Computed values

Within PBE+U, orthorhombic KFeO2 (Pbca, no. 61) is found to have an atomic volume of 16 Å³ per atom. In experiments on it, the volume is 15.55 Å³/atom (diffraction).
α-As2Te3 (C2/m, no. 12) was studied in r²SCAN+rVV10, at 300 K with vibrations, where its atomic volume equals 30 Å³ per atom. In the lab, it shows a volume of 28.47 Å³/atom (diffraction).
FeGe(OH)6 (P1) was studied in r²SCAN, where its atomic volume equals 8 Å³ per atom.
Ruddlesden-Popper Ba2ZrS4 was studied in PBE, where its atomic volume equals 28 Å³ per atom.
monoclinic Tl2Hg3Se4 (C2/c, no. 15) was studied in r²SCAN-L, where its atomic volume equals 30 Å³ per atom. Measurements on it find a volume of 27.26 Å³/atom (293 K, diffraction).
LaPdBi (F-43m) was studied in r²SCAN+D3, where its atomic volume equals 27 Å³ per atom.
orthorhombic Cs2Sb (Pnma, no. 62) was studied in AM05 (remark: it relaxed far from the starting structure), where its atomic volume equals 49 Å³ per atom. Experiment gives it a volume of 46.27 Å³/atom (diffraction).
CdP4 (P21/c) was studied in BLYP, where its atomic volume equals 23 Å³ per atom. Measurements on it find a volume of 20.67 Å³/atom (diffraction).